DFT results

Hg1 Na2 S4 Si1 [#121] by DFT (PBEsol) -> mean electron mass 0.24 electron masses
K1 O2 Pd1 Rb1 [#12] by r2SCAN meta-GGA -> computed band gap 1.68 eV
ordered Cs0.5K0.5CdAs0.5P0.5 [#12] by TM (remark: doubtful: it includes the strain energy of another functional's geometry) -> energy of formation -0.33 eV per atom
L12 Fe3Ga [#221] by vdW-DF2 -> lowest optical phonon at the zone centre (negative if imaginary) 161.2 cm⁻¹
ordered Li0.5K1.5S [#115] by MACE-MPA-0 (machine-learned potential) -> volume 29.9 Å³ per atom
Ni1 Pd5 V2 [#139] by DFT-LDA (remark: doubtful: it includes the strain energy of another functional's geometry) -> energy of formation -0.16 eV per atom
Al5As4Sb [I-4], +1.6% uniaxial strain along [001], other dimensions held by WC -> computed band gap 1.23 eV
Pb3 Se4 Sr1 [#65] by HSE06 hybrid DFT -> computed band gap 1.20 eV
ordered Mg0.4Hg0.6Se0.6Te0.4 [#160], +3% biaxial strain in (0001), no Poisson relaxation by PBEsol+D3(BJ) -> computed band gap 0.00 eV
La1 S4 Sc3 [#221], -1.5% isotropic strain within the (001) plane by r2SCAN meta-GGA -> lowest optical phonon at the zone centre (negative if imaginary) 91.58 cm⁻¹
TaIr5 [Cmmm], -0.75% biaxial strain in the (001) plane by r2SCAN meta-GGA (remark: without LO-TO splitting) -> top optical phonon 214 cm⁻¹
Pt8NiAg [P2/m] by PBEsol+SOC -> density of states within about 0.4 eV of the Fermi level 1.318 states/eV per atom, largest spin moment on one atom 0.580 μB, largest orbital moment on one atom, in size 0.030 μB, energy of mixing from Pt4Ni and Pt4Ag in the R-3m structure 26.01 meV/atom
ordered ReS1.25Se0.75 [#156] by rVV10 -> lowest optical phonon at the zone centre (negative if imaginary) 15.97 cm⁻¹
B1 indium nitride, +3% uniaxial strain parallel to [110] by optB88-vdW (remark: without LO-TO splitting) -> top optical phonon 296 cm⁻¹ [measured: InN (F-43m): highest zone-centre phonon 457 cm⁻¹ (film, Raman scattering)]
F7 Lu1 Rb1 Y1 [#38] by DFT (PBEsol) (remark: doubtful) -> hole mass (harmonic mean over directions) 5.779 m_e
Cu2 Mg3 Pt1 [#123] by r2SCAN+SOC -> density of states within about 0.2 eV of the Fermi level 0.305 states/eV per atom